Crystal & Space group & Case & Method & Remark & Result & experiment \\
\hline
Ca2MgPt4Ge3 & P-4m2 & - & PET-OMat-S (machine-learned potential) & - & Voigt–Reuss–Hill shear modulus 22.28 GPa; Hill Young's modulus E_H 62.08 GPa; C11 116.3 GPa; C12 67.83 GPa; C13 97.37 GPa; C33 156.9 GPa & - \\
tetragonal Ba2Mn3O2Sb2 & I4/mmm, #139 & - & WC & - & average DOS within approximately ±0.2 eV of the Fermi level 0.542 states/eV per atom; spin polarization near E_F 5.03 %; highest spin moment of any atom 3.805 Bohr magnetons & ordered moment 3.62 μB (for Mn, the larger of the two Mn sites' moments, at 6 K, by neutron diffraction, on a single crystal) \\
orthorhombic AlIn4P4Sb & Imm2, #44 & +3% biaxial strain in the (001) plane, other dimensions held & HSE & doubtful & extinction coefficient κ (λ = 589 nm) 0.393 & - \\
rhombohedral Ca4NiSe5 & R-3m, #166 & - & MACE-MPA-0 (machine-learned potential) & - & cell volume per atom 24.2 A^3/atom & - \\
NbCrP & P-62m & - & r²SCAN & - & formation energy from the elements -0.70 eV per atom & - \\
orthorhombic Co5W & Cmmm, #65 & +2.4% biaxial strain in the (001) plane, other dimensions held & MACE-MPA-0 (machine-learned potential) & - & strain energy 18.67 meV per atom; mean in-plane stress σ_∥ (positive = tensile) 10.19 GPa & - \\
rhombohedral GeLiNaO6Te & R3, #146 & -2% biaxial strain in the (0001) plane & evGW0@r2SCAN & - & calculated smallest direct gap 7.154 eV & - \\
Ti2FePtCo2Al2 & P-4m2 & - & DFT-LDA & - & average DOS within approximately ±0.2 eV of the Fermi level 0.629 states/eV per atom; spin polarization near E_F 9.28 %; highest spin moment of any atom 0.571 Bohr magnetons & - \\
SrNiPdSi & P63mc & - & PET-OMat-S (machine-learned potential) & - & cell volume per atom 20.0 A^3/atom & - \\
rhombohedral LiH3N3C3Se3Cl & R3m, #160 & at 8 GPa & B3LYP & - & calculated VBM–CBM gap 1.80 eV & - \\
orthorhombic PdSiTe & Pca21, #29 & - & SOGGA & - & average DOS within approximately ±0.4 eV of the Fermi level 0.195 states/eV per atom; Voigt–Reuss–Hill shear modulus 52.46 GPa; Hill Young's modulus E_H 137.3 GPa; Poisson's ratio (Voigt–Reuss–Hill average) 0.309; longitudinal sound velocity v_l (polycrystalline) 5.021 km s⁻¹; polycrystalline shear wave velocity 2.642 km s⁻¹ & - \\
hexagonal InLiO2 & P63/mmc, #194 & - & MACE-MPA-0 (machine-learned potential) & without LO-TO splitting & highest optical phonon frequency at Γ 835 1/cm & - \\
monoclinic AlNbO7Sc2 & C2/m, #12 & C2/m order with 100% unlike pairs & r²SCAN & - & median optical transition energy 8.512 eV; ΔE vs. Cm order 8.360 meV per atom & - \\
tetragonal As3Ca2Pd4Sb & P-4m2, #115 & on the lattice of Ba2Pd4As3Sb & HSE & - & average DOS within approximately ±0.2 eV of the Fermi level 0.402 states/eV per atom & - \\
Cu2GaAlS4 & I-4 & -3% uniaxial strain along [110] & GGA-PBEsol & - & effective mass of electrons 0.18 m₀ & - \\
tetragonal Al2Ba2O5 & P4/mmm, #123 & at 20 GPa & rigid-ion Morse (force field) & - & Voigt–Reuss–Hill shear modulus 47.80 GPa; Hill Young's modulus E_H 133.4 GPa; C11 261.3 GPa; C12 260.4 GPa; C13 145.0 GPa; C33 307.1 GPa & - \\
A15 Cr3Ge & - & - & GGA-PBEsol & doubtful: two programs disagree under PBEsol & extinction coefficient κ (λ = 589 nm) 4.460 & - \\
PbBi2Te2Se2 & P2/m & +1.5% uniaxial strain along [100] & revTPSS & - & effective mass of electrons 0.25 m₀ & - \\
C14 YOs2 & P63/mmc & +3.6% biaxial strain in the (0001) plane & r²SCAN & - & lattice parameter a 5.462 Å; length of lattice vector c 8.514 Å; density 14.17 g/cm3; mean nearest-neighbor separation 2.782 Å; minimum first-shell distance around Y 3.084 Å; maximum first-shell Y–neighbour separation r_max 3.348 Å & unstrained YOs2 (hexagonal Laves C14, MgZn2-type, P63/mmc): a = 5.307, c = 8.79 Å (300 K, powder XRD) \\
trigonal Pb2SSe3Sn2 & P3m1, #156 & at 1.5 GPa & GGA-PBEsol & - & directional harmonic mean hole mass ⟨1/m_h*⟩⁻¹ 0.157 m₀ & - \\
SC16 GaAs & Pa-3 & -3% uniaxial strain along [111] & GFN1-xTB (tight binding) & - & strain energy 5.304 meV per atom; longitudinal stress in uniaxial tension (+) or compression (−) -2.541 GPa & - \\
CrV3 & P4/nmm & - & HISS+SOC & - & calculated VBM–CBM gap 0.00 eV & - \\
C22H12S2 & P21 & at 2 GPa & r2SCAN+D3(BJ) & - & cell volume per atom 9.2 A^3/atom & C22H12S2 (P21) at ambient pressure: volume 10.66 Å³/atom (293 K, diffraction) \\
GeClBr & C2/m & - & HSE & - & calculated smallest direct gap 3.393 eV & - \\
K2Cu2CrTe4 & C2/m & - & GGA-PBEsol & - & cell volume per atom 26.1 A^3/atom & - \\
Ru4NiAl5 & C2/m & - & SevenNet-l3i5 (machine-learned potential) & - & Voigt–Reuss–Hill shear modulus 67.98 GPa; Hill Young's modulus E_H 184.1 GPa; Poisson's ratio (Voigt–Reuss–Hill average) 0.354; longitudinal sound velocity v_l (polycrystalline) 6.345 km s⁻¹; polycrystalline shear wave velocity 3.014 km s⁻¹; θ_D from the mean sound velocity 426.4 K & - \\
rhombohedral CaCo3Ge3O12Si & R-3, #148 & - & PET-OMat-S (machine-learned potential) & - & lowest optical phonon frequency at Γ (imaginary shown as negative) 62.81 1/cm & - \\
NiCu5Pd3 & Imm2 & - & SevenNet-0 (machine-learned potential) & - & formation energy from the elements -0.07 eV per atom & - \\
NaBe2Zn2P3 & R3m & R3m order with 67% unlike pairs & HLE16 & - & strong optical absorption onset E_onset at 10 μm⁻¹ 2.470 eV; R at 589 nm 28.40 %; n at 589 nm 3.281; extinction coefficient κ (λ = 589 nm) 0.035; n at 193 nm 1.539; extinction coefficient κ (λ = 193 nm) 2.680 & - \\
triclinic NbWZr10 & P-1, #2 & - & r²SCAN & - & cell volume per atom 22.1 A^3/atom & - \\
tetragonal IrPd & I41/amd, #141 & - & r²SCAN & - & bulk modulus K 283 GPa & - \\
cubic CuInIrTi & F-43m, #216 & on the lattice of ZrIrCuIn & PET-OMat-S (machine-learned potential) & - & longitudinal sound velocity v_l (polycrystalline) 3.310 km s⁻¹; polycrystalline shear wave velocity 0.759 km s⁻¹; θ_D from the mean sound velocity 99.93 K & - \\